Compound & Space group & System & Functional & Remark & Result & measured \\
\hline
orthorhombic ordered NbAs$_{0.5}$P$_{0.5}$(100) surface & #44 & 10.2 Å thick & PET-OMAD-S (machine-learned potential) & - & surface energy 2.49 J/m² & - \\
rutile SnO$_{2}$(001) surface & - & 9.7 Å thick & r2SCAN+D3(BJ) & - & surface energy 2.30 J/m² & - \\
monoclinic InBiSb$_{6}$Te$_{12}$ & #6 & - & PBE+D3(BJ) & - & density 6.818 g/cm³; mean distance to the nearest neighbour 3.018 Å; lattice constant a 7.425 Å; lattice constant b 4.283 Å; lattice constant c 19.96 Å; β of the conventional cell 97.21 ° & - \\
orthorhombic ordered Si$_{0.5}$Ge$_{0.5}$(001) surface & #51 & H-terminated 16.6 Å slab & PBEsol & - & calculated band gap 0.70 eV & Si0.5Ge0.5 (alloy, amorphous): optical gap = 1.43 eV (film, hydrogenated a-Si,Ge:H, about 50 at.% Ge, magnetron sputtered, Tauc plot) \\
2H-WTe$_{2}$ & - & 2D sheet, number of layers: 2 & PBE & - & electron affinity 2.88 eV & - \\
O1-NiO$_{2}$ & - & 2D sheet, 1L & PBE+D2 & - & ionization potential 8.03 eV & - \\
orthorhombic ordered Sn$_{0.25}$Si$_{0.75}$ & #31 & - & rVV10 & doubtful: it includes the strain energy of another functional's geometry & formation energy 0.13 eV per atom & - \\
monoclinic ordered Hf$_{0.125}$Zr$_{0.875}$N & #12 & neutral point defect Va$_{\mathrm{Zr}}$ (site 1 of 4), cell size N$_{atoms}$ = 32 & r2SCAN+D3(BJ)-ATM & - & density of states within about 0.4 eV of the Fermi level 0.264 states/eV per atom & - \\
Bi3SbTa4Se16 & - & sheet & PBEsol & - & work function 5.44 eV & - \\
rhombohedral LiSbBr$_{4}$ & #166 & neutral point defect Sb$_{\mathrm{Li}}$, 24-atom supercell, referenced to the pure elements & PET-OMat-S+D3(BJ) (machine-learned potential) & - & formation energy 0.50 eV & - \\
tetragonal Hf$_{4}$CN$_{2}$ & #139 & neutral point defect Va$_{\mathrm{Hf}}$ (5-fold site), 35-atom supercell, referenced to the pure elements & PET-MAD-S 1.6 (machine-learned potential) & - & formation energy 3.93 eV & - \\
orthorhombic Fe$_{2}$PtCo(110) surface & #47 & 6.3 Å thick & PBEsol & - & mean distance to the nearest neighbour 2.443 Å; distance between the film's outermost nuclei 4.326 Å; shortest distance between two atoms 2.344 Å & - \\
trigonal In$_{2}$GaSbAs$_{2}$ & #156 & neutral point defect Ga$_{\mathrm{Sb}}$ (next to 3 Ga and 1 In), cell size N$_{atoms}$ = 36 & r²SCAN & - & mean outward shift of the defect site's first shell of neighbours -0.177 Å; largest shift of a host atom 0.243 Å & - \\
orthorhombic CaF$_{2}$ & #62 & - & PBE & - & lattice constant a 6.005 Å; lattice constant b 3.644 Å; lattice constant c 7.075 Å; density 3.350 g/cm³; mean distance to the nearest neighbour 2.333 Å; shortest distance between two atoms 2.331 Å & a = 6.018, b = 3.614, c = 7.023 Å (single crystal, single-crystal X-ray diffraction, on the paper's own axes); CaF2 (CaF2 type, Fm-3m): density = 3.18 g/cm³ \\
orthorhombic Ta$_{2}$O$_{5}$(010) surface & #65 & 13.0 Å thick & LDA & doubtful: it includes the strain energy of another functional's geometry & surface energy 0.94 J/m² & - \\
TiTaCoAl3 & Amm2 & (010) surface, 5.6 Å film & LDA & doubtful: it includes the strain energy of another functional's geometry & surface energy 2.25 J/m² & - \\
vulcanite (CuTe) & #59 & 2D sheet, number of layers: 2 & PBE+D3(BJ) & - & cleavage energy 0.59 J/m² & - \\
ZnAs2 & I4122 & - & PET-OMat-S (machine-learned potential) & - & highest zone-centre vibration of the computed cell 253.8 cm⁻¹ & - \\
monoclinic ScInAlN$_{3}$ & #8 & - & PBEsol & - & lattice constant a 17.78 Å; lattice constant b 3.373 Å; lattice constant c 5.280 Å; density 4.797 g/cm³; mean distance to the nearest neighbour 2.000 Å; β of the conventional cell 90.19 ° & - \\
monoclinic ordered Ta$_{0.5}$Nb$_{0.5}$P$_{2}$(010) surface & #8 & 9.7 Å thick & PBEsol & - & surface energy 2.12 J/m² & - \\
tetragonal ordered Sn$_{0.5}$Ge$_{0.5}$O$_{2}$(001) surface & #113 & 6.1 Å thick & MACE-MPA-0 (machine-learned potential) & - & surface energy 0.90 J/m² & - \\
MoS$_{2}$ & - & 2D sheet & PBE & - & ionization potential 5.91 eV & - \\
MoReSn2S8 & Pmm2 & Zr substituting for Sn (site 2 of 2), 1 in 4 & PBE+D3(BJ) & - & density of states within about 0.4 eV of the Fermi level 0.300 states/eV per atom & - \\
cubic PtAg$_{3}$(111) surface & #221 & 6.9 Å thick & PBEsol & - & work function 5.04 eV & - \\